Task: estimate the B3LYP result for Bi2ZnB2O7 [Pba2].
Answer: single-crystal elastic constant C33 168 GPa, single-crystal elastic constant C44 54.0 GPa and single-crystal elastic constant C66 49.0 GPa

In experiments on Ba3InS4Cl (I4/mcm), a = 8.361, c = 14.381 Å (296 K, diffraction).
Task: estimate the AM05 result for Ba3InS4Cl [I4/mcm].
Answer: a 8.323 angstrom and unit-cell edge length c 14.374 angstrom

In experiments on GeS2 (P21/c), the volume is 25.78 Å³/atom (diffraction).
Q: What does PBE+D3 give for layered monoclinic GeS2?
A: The cell volume per atom is 25.5 Å³ per atom.

Task: estimate the optB88-vdW result for NaOsO3 [Pnma] (remark: in its own antiferromagnetic order).
Answer: total magnetic moment per atom 0.00 Bohr magnetons per atom

Task: estimate the PBE+D3 result for Tl3TaS4 [I-43m].
Answer: E_form -0.68 eV/atom

In experiments on MgO (Fm-3m), the shear modulus is 130.3 GPa (periclase, 298 K), the Young's modulus is 300 GPa (298 K), the Poisson's ratio is 0.175 (cubic, 293 K, polycrystal average from single-crystal data), the C11 is 289.2 GPa (single crystal, 298 K) and the C12 is 95.36 GPa.
Task: estimate the r²SCAN+rVV10 result for MgO.
Answer: isotropic modulus of rigidity 138 GPa, E_iso 326 GPa, orientation-averaged Poisson's ratio 0.180, single-crystal elastic constant C11 321 GPa, single-crystal elastic constant C12 94.3 GPa and single-crystal elastic constant C13 94.3 GPa

In experiments on K2S (Fm-3m), a = 7.39 Å (fluorite, X-ray diffraction).
Task: estimate the HSEsol result for antifluorite K2S.
Answer: a 7.330 angstrom

Experiment gives BaF2 (Fm-3m) a zone-centre TO phonon of 189 cm⁻¹ (fluorite, F1u mode, infrared).
Q: What does vdW-DF3-opt2 give for cubic BaF2?
A: The long-wavelength transverse optical (TO) phonon frequency is 185 cm^-1.

Q: What does BEEF-vdW give for CsMnBr3 [P63/mmc] (remark: in its own antiferromagnetic order)?
A: The total magnetic moment per atom is 0.00 Bohr magnetons per atom.

In experiments on Si (Fd-3m), the volume is 20.02 Å³/atom (298 K, diffraction).
Q: What does AM05 give for Si?
A: The cell volume per atom is 20.1 Å³ per atom.

Q: What does rVV10 give for Hf5Sn3 [P63/mcm]?
A: The E_form is -0.29 eV/atom.

When Li2IrO3 (C2/m) is measured, a = 5.175, b = 8.936, c = 5.119 Å (single crystal, 295 K, single-crystal X-ray diffraction, on the paper's own axes).
Q: What does r²SCAN0 give for α-Li2IrO3 [C2/m]?
A: The a is 5.149 angstrom, the lattice constant b is 8.788 angstrom, the unit-cell edge length c is 5.066 angstrom and the interaxial angle β is 110.13 degrees.